Calculated properties

Task: estimate the WC result for CoPt (P4/nmm).
Answer: N(E) within ~0.2 eV of EF 1.013 states/eV per atom, Fermi velocity averaged over the Fermi surface 3.729 10⁵ m/s, degree of spin polarisation around EF -47.38 % and maximum site-projected spin moment 1.833 μ_B
In experiments on CoPt (P4/mmm), the ordered moment is 1.7 μB (for Co, on a powder).

Q: What does r2SCAN give for Cu3V (Pmmn, no. 59)?
A: The N(E) within ~0.2 eV of EF is 0.497 states/eV per atom and the total-energy difference E − E_P4/mmm is 89.68 meV atom⁻¹.

Task: estimate the PBEsol result for Mo2HfC2 (R-3m, no. 166).
Answer: N(E) within ~0.2 eV of EF 0.538 states/eV per atom

Task: estimate the vdW-DF3-opt2 result for KHgBr3 (Pm-3m).
Answer: N(E) within ~0.2 eV of EF 0.178 states/eV per atom, isotropic shear modulus μ (Hill approximation) 8.10 GPa, Hill Young's modulus EH 22.17 GPa, C11 46.08 GPa, C12 19.09 GPa and C44 5.68 GPa